DFT results

Q: What does Stillinger-Weber (force field) give for CdZn3Se4 (space group P-43m) (+0.8% biaxial strain in the (001) plane)?
A: The mean atomic volume is 24 A^3/atom.

Task: estimate the PET-OMat-S (machine-learned potential) result for AlGaNP (space group Pmc21, no. 26).
Answer: mean atomic volume 15 A^3/atom

Task: estimate the DFT-PBEsol result for HfMgNb2 (space group Pmm2, no. 25) (at 8 GPa).
Answer: mean atomic volume 18 A^3/atom

Task: estimate the DFT-PBE result for α-Ti (space group P63/mmc).
Answer: mean atomic volume 18 A^3/atom
Experiment gives it a volume of 17.66 Å³/atom (diffraction).